Calculated properties

orthorhombic Rh<sub>2</sub>Mo (Cmcm, No. 63) was studied in HSE, where its electronic DOS in a window of about ±0.2 eV centered on the Fermi energy equals 0.608 states/eV per atom. Within GGA-PBEsol, hexagonal ordered ZrCuGa<sub>0.5</sub>Al<sub>0.5</sub> (P-6m2, No. 187) (with the lattice vectors of Zr<sub>2</sub>Pt<sub>2</sub>GaAl) is found to have an electronic DOS in a window of about ±0.2 eV centered on the Fermi energy of 0.708 states/eV per atom, an intraband plasma frequency ω<sub>p</sub> (isotropic average) of 4.803 eV, an unscreened plasma energy in the basal plane of 2.650 eV, a c-axis Drude plasma frequency of 7.428 eV, a ρ × λ (directional average) of 10.09 10⁻¹⁶ Ω m² and a resistivity–mean free path product in the basal plane of 30.52 10⁻¹⁶ Ω m². Within HISS, cubic Fe<sub>3</sub>Ge (Fm-3m, No. 225) (remark: doubtful: the run may have ended in a false, metastable or unconverged electronic or spin state) is found to have an electronic DOS in a window of about ±0.2 eV centered on the Fermi energy of 0.730 states/eV per atom, a spin polarization near E<sub>F</sub> of -75.58 % and a largest atomic spin magnetic moment of 3.210 μ_B. Experiment gives Fe3Ge (Pm-3m) an ordered moment of 2.2 μB (for Fe, magnetization and Mossbauer spectroscopy). trigonal AlGa<sub>2</sub>P<sub>2</sub>As (P-3m1, No. 164) was studied in optB88-vdW, where its electronic DOS in a window of about ±0.2 eV centered on the Fermi energy equals 0.468 states/eV per atom. Within r²SCAN, monoclinic AlAgNaF<sub>6</sub> (C2, No. 5) (remark: doubtful: two programs disagree under PBEsol) is found to have an electronic DOS in a window of about ±0.2 eV centered on the Fermi energy of 0.653 states/eV per atom. Within SG4, Zr5Co4Cu (P4/mmm) is found to have an electronic DOS in a window of about ±0.2 eV centered on the Fermi energy of 1.109 states/eV per atom, a G<sub>H</sub> of 39.47 GPa, a modulus of elasticity (Hill average) of 109.2 GPa, a C<sub>11</sub> of 209.6 GPa, a C<sub>12</sub> of 140.3 GPa and a C<sub>13</sub> of 120.8 GPa. rhombohedral SnSc<sub>2</sub>Se (R-3m, No. 166) was studied in optB88-vdW (remark: doubtful: it relaxed to a cell whose proportions differ from the given one's by over 8%), where its electronic DOS in a window of about ±0.2 eV centered on the Fermi energy equals 0.482 states/eV per atom and its average band velocity magnitude at E<sub>F</sub> equals 3.459 10⁵ m/s. Ru3Ni2Al5 (P2/m) was studied in r²SCAN, where its electronic DOS in a window of about ±0.2 eV centered on the Fermi energy equals 0.212 states/eV per atom. Within DFT-LDA, Ge3C (P3m1) (-1.6% biaxial strain in the (10-10) plane) is found to have an electronic DOS in a window of about ±0.2 eV centered on the Fermi energy of 0.211 states/eV per atom, an average band velocity magnitude at E<sub>F</sub> of 4.440 10⁵ m/s, a strain energy of 5.690 meV atom⁻¹ and an average in-plane stress (tensile positive) of -3.407 GPa. Within vdW-DF2, tetragonal GaSc<sub>2</sub>YN (P4/mmm, No. 123) is found to have an electronic DOS in a window of about ±0.2 eV centered on the Fermi energy of 0.469 states/eV per atom, an intraband plasma frequency ω<sub>p</sub> (isotropic average) of 2.988 eV, an unscreened plasma energy in the basal plane of 2.968 eV, a c-axis Drude plasma frequency of 3.028 eV, a ρ × λ (directional average) of 20.18 10⁻¹⁶ Ω m² and a resistivity–mean free path product in the basal plane of 20.25 10⁻¹⁶ Ω m². trigonal RhIrSrSe<sub>6</sub> (P312, No. 149) was studied in r²SCAN, where its electronic DOS in a window of about ±0.2 eV centered on the Fermi energy equals 0.398 states/eV per atom, its G<sub>H</sub> equals 21.90 GPa, its modulus of elasticity (Hill average) equals 59.59 GPa, its C<sub>11</sub> equals 123.0 GPa, its C<sub>12</sub> equals 73.82 GPa and its C<sub>13</sub> equals 53.41 GPa. tetragonal ZnRhNiTa (I-4m2, No. 119) was studied in HSE, where its electronic DOS in a window of about ±0.2 eV centered on the Fermi energy equals 0.092 states/eV per atom.